DFT results

PET-MAD-S 1.6+D3(BJ) (machine-learned potential) run on CdAl4Sb4Se [R3m], under uniaxial strain of -2.4% in the [11-20] direction finished: energy relative to the unstrained structure = 3.450 meV/atom, uniaxial stress σ (positive in tension) = -1.621 GPa
MEAM (force field) run on MnFe4Co15 [P4/mmm] finished: bulk modulus B_0 = 207 GPa
hybrid DFT (HSE06) run on cubic SrVO3 [Pm-3m] finished: calculated bandgap energy = 0.00 eV
hybrid DFT (HSE06) run on UAgSb2 [P4/nmm] finished: calculated bandgap energy = 0.00 eV
hybrid DFT (HSE06) run on Ag6SO6 [R-3] finished: calculated bandgap energy = 1.01 eV
rev-vdW-DF2 run on Ta2MnS2Se4 [P3m1] finished: volume per atom = 20.9 Å^3/atom
hybrid DFT (HSE06) run on BaAg2Si [R3m] finished: volume per atom = 26.4 Å^3/atom
WC run on InBPSb [Pmmm] (remark: doubtful) finished: mean magnitude of the group velocity on the Fermi surface = 9.321 10⁵ m/s
PBEsol+D3(BJ) run on AgTeO3 [C2/m] finished: calculated bandgap energy = 0.00 eV
hybrid DFT (HSE06) run on ZnSnAs2 [Fdd2] finished: calculated bandgap energy = 0.74 eV [observed: ZnSnAs2 (sphalerite): band gap 0.7 eV (298 K, high-temperature form, approximate)]
DFT (LDA) run on AgCu7 [P-6m2] finished: density of states within about 0.2 eV of the Fermi energy = 0.320 states/eV per atom
DFT (PBEsol) run on Ti5C4 [I4/m], at the lattice parameters of Ti5N4 finished: density of states within about 0.2 eV of the Fermi energy = 0.273 states/eV per atom
evGW0@r²SCAN run on β-cristobalite-type GeO2 [I-42d] finished: calculated minimum direct band gap = 7.388 eV [observed: GeO2 (rutile, P42/mnm): band gap 4.68 eV (10 K, optical absorption)]
MACE-MPA-0 (machine-learned potential) run on MgScTa [I4mm], at the lattice parameters of MgScZr finished: G_VRH = 24.38 GPa, VRH-averaged elastic modulus E = 61.98 GPa, second-order elastic constant C11 = 90.96 GPa, second-order elastic constant C12 = 18.97 GPa, second-order elastic constant C13 = 39.24 GPa, second-order elastic constant C33 = 45.05 GPa
PBEsol+DMFT run on VPt4Se10 [C2/m] finished: largest lasting magnetic moment of any d shell in the paramagnetic regime = 1.797 Bohr magnetons, largest instantaneous d-shell magnetic moment = 2.316 Bohr magnetons, quasiparticle mass renormalization = 2.908
PET-OMat-S (machine-learned potential) run on CrWNi10 [Cm] finished: G_VRH = 77.75 GPa, VRH-averaged elastic modulus E = 207.3 GPa, VRH Poisson's ratio = 0.333, polycrystalline longitudinal sound velocity = 5.542 km s⁻¹, isotropic aggregate V_S = 2.771 km s⁻¹, θ_D^el = 413.1 K
r²SCAN+rVV10 run on SnO [Pca2_1], +3% uniaxial deformation along [100], cell otherwise fixed finished: strong optical absorption onset E_onset at 10 μm⁻¹ = 2.984 eV, reflectivity R(λ = 589 nm) = 23.18 %, index of refraction n for 589 nm light = 2.856, k at 589 nm = 0.049, index of refraction n for 193 nm light = 1.548, k at 193 nm = 1.225 [observed: unstrained SnO (P4/nmm): refractive index 2.78 (at 589 nm)]
PET-MAD-S 1.6 (machine-learned potential) run on BaSiF [R-3m] finished: lowest zone-centre optic mode frequency (negative when imaginary) = 76.67 cm^-1
hybrid DFT (HSE06) run on LiRuO3 [R-3] finished: calculated bandgap energy = 0.24 eV
DFT (r2SCAN) run on Fe3Ir4Si [I4/mmm] finished: density of states within about 0.4 eV of the Fermi energy = 0.403 states/eV per atom, max. atomic spin moment m_s = 3.363 Bohr magnetons
DFT (PBEsol) run on ScVTa2O8 [P2] finished: E_f = -2.97 eV per atom
DFT (r2SCAN) run on InGa6As3Sb4 [R3m], under biaxial strain of -1% in the (0001) plane finished: volume per atom = 26.7 Å^3/atom
SevenNet-l3i5 (machine-learned potential) run on In3GaAl2As6 [C222] finished: volume per atom = 26.6 Å^3/atom
TPSS run on HfTaCSi [R3m] (remark: doubtful: it includes the strain energy of another functional's geometry) finished: E_f = -0.60 eV per atom
MACE-MPA-0 (machine-learned potential) run on Nb3WCo8Al4 [Pm-3m] finished: G_VRH = 54.99 GPa, VRH-averaged elastic modulus E = 152.1 GPa, second-order elastic constant C11 = 241.9 GPa, second-order elastic constant C12 = 204.5 GPa, second-order elastic constant C44 = 108.9 GPa, VRH Poisson's ratio = 0.383
hybrid DFT (HSE06) run on K2SnH5F [I4mm] finished: strong optical absorption onset E_onset at 10 μm⁻¹ = 5.545 eV, reflectivity R(λ = 589 nm) = 6.849 %, index of refraction n for 589 nm light = 1.709, k at 589 nm = 0.000, index of refraction n for 193 nm light = 2.267, k at 193 nm = 0.504
PET-OMat-S (machine-learned potential) run on Nb6Ga2C [I4/mmm] finished: lowest zone-centre optic mode frequency (negative when imaginary) = 31.95 cm^-1
HSE06+D3 run on La2In2SeS5 [Cm] finished: calculated minimum direct band gap = 1.274 eV
rev-vdW-DF2 run on SnMoSe3Te [Pm] finished: E_f = -0.20 eV per atom
DFT (PBEsol) run on MoTiSiC3 [P3m1] finished: lowest zone-centre optic mode frequency (negative when imaginary) = 66.05 cm^-1
hybrid DFT (HSE06) run on Ga3B3As4Bi2 [P3m1], under uniaxial strain of +1.5% in the [11-20] direction finished: calculated bandgap energy = 0.29 eV
PET-OMat-S+D3(BJ) (machine-learned potential) run on C5H5NSe3 [P-1] finished: lowest zone-centre optic mode frequency (negative when imaginary) = 32.92 cm^-1